DFT results

CoTiO3 in R3c, element: Co by PBEsol+U+V (U and V by linear response) → E_g (PBEsol+U+V) 3.99 eV; vs experimental value: CoTiO3 (R-3): band gap 2.36 eV (powder, UV-vis absorption)
Li2HgHfF8 in I-4 by DFT (r2SCAN) → E_form -3.19 eV/atom
LiMnCl4 in P21212 by r2SCAN+U → mass density 2.60 g/cm3
HgVCl3 in P63/mmc by r2SCAN+U → largest site-resolved magnetic moment 1.78 μB, saturation magnetisation μ_0M_s 0.00 T